Calculated properties

orthorhombic trifluorosulfonium tetrafluoroborate ((SF3)(BF4)) (#62) / rev-vdW-DF2 / formation enthalpy -2.26 eV atom⁻¹; vs experiment: (SF3)(BF4) (phase not stated): formation enthalpy -2.332 eV/atom (298 K)
ferroelectric LiNbO3 (R3c) / DFT-r2SCAN / formation enthalpy -2.80 eV atom⁻¹; vs experiment: formation enthalpy -1342 kJ/mol (rhombohedral, powder, 298 K, oxide melt solution calorimetry with thermochemical cycle)
tetragonal Sr2Rh3Al10Si4 (#139) / DFT-r2SCAN / formation enthalpy -0.60 eV atom⁻¹
monoclinic Ga19P7Se13 (#8) / r2SCAN+rVV10 / formation enthalpy -0.60 eV atom⁻¹
monoclinic aluminum niobate (#12) / DFT-r2SCAN / formation enthalpy -3.09 eV atom⁻¹
tetragonal HgGaAlSiAs4 (#113) / DFT-HSE06 / formation enthalpy -0.29 eV atom⁻¹
rhombohedral BiAsTeSeS (#160) / rev-vdW-DF2 / formation enthalpy -0.17 eV atom⁻¹
cubic Zr3AlSi2N (#227) / DFT-r2SCAN / formation enthalpy -0.98 eV atom⁻¹
trigonal Li2VO2 (#164) / r2SCAN+U / formation enthalpy -2.07 eV atom⁻¹
Cu3Au-type MnNi3 / DFT-r2SCAN / formation enthalpy -0.20 eV atom⁻¹
LiMg4Pd4GeSb3 (R3m) / DFT-PBEsol / formation enthalpy -0.60 eV atom⁻¹
CsAgIn2Te4 (C2/c) / r2SCAN+rVV10 / formation enthalpy -0.62 eV atom⁻¹
Cd3Zn5Br16 (C2) / r2SCAN+rVV10 / formation enthalpy -0.99 eV atom⁻¹
BiTaS2 (P63/mmc) / rev-vdW-DF2 / formation enthalpy -0.75 eV atom⁻¹
cubic hafnium(IV) nitride (#220) / DFT-HSE06 / formation enthalpy -1.65 eV atom⁻¹
LaTa7O19 (P-6c2) / DFT-r2SCAN / formation enthalpy -3.21 eV atom⁻¹